crystal & space group & system & method & result & measured \\
\hline
Mn$_{2}$LaSi$_{2}$ & I4/mmm & +1.5% biaxial strain in the (001) plane & PET-OMat-S (machine-learned potential) & cell volume per atom 17.3 Å³ per atom & unstrained Mn2LaSi2 (I4/mmm): volume = 18.03 Å³/atom (diffraction) \\
TiZrPb$_{2}$O$_{6}$ & Pmm2 & started as Pm & DFT (PBEsol) & heat of formation -2.48 eV/atom & - \\